DFT results

manganese boride MnB4 (No. 14)
functional: DFT-r2SCAN
spin moment at the Mn site: 0.74 μB

UO2 (Fm-3m)
functional: rev-vdW-DF2
G_iso: 93.5 GPa
E (polycrystalline average): 244 GPa
aggregate Poisson's ratio: 0.307
elastic stiffness constant C11: 384 GPa
elastic stiffness constant C12: 124 GPa
elastic stiffness constant C13: 124 GPa
measured: shear modulus 87 GPa (ceramic, 298 K), Young's modulus 193 GPa (ceramic, typical value), Poisson's ratio 0.324 (fluorite, 296 K, Hill average of measured single-crystal constants, ultrasonic pulse), C11 390 GPa (fluorite, single crystal, 298 K), C12 121 GPa (single crystal, 300 K)

Li2In2GeS6 (No. 9)
functional: PBE+D3
formation enthalpy: -0.8 eV per atom

CuSCN (Pbca)
functional: PBE0
V/N: 17 Å³/atom
measured: volume 16.53 Å³/atom (diffraction)